Q: What does DFT-PBEsol give for SnCdZn5O7 (R3m)?
A: The mean density of states in a window of roughly ±0.4 eV centred on EF is 0.079 states/eV per atom.

In experiments on unstrained Ca3WO6 (P21/c), the band gap is 3.6 eV (powder, diffuse reflectance).
Task: estimate the MS2 result for Ca3WO6 (P21/c) (+2.4% uniaxial strain along [100]).
Answer: computed bandgap 3.2 eV

Task: estimate the PET-OMat-S (machine-learned potential) result for IrNi5 (Cmmm).
Answer: lowest q = 0 optical phonon frequency ν_opt (minus sign if imaginary) 144.2 cm⁻¹

Q: What does DFT-r2SCAN give for CrCo2PtN (P4/mmm)?
A: The magnetic moment is 1.3 μ_B/atom.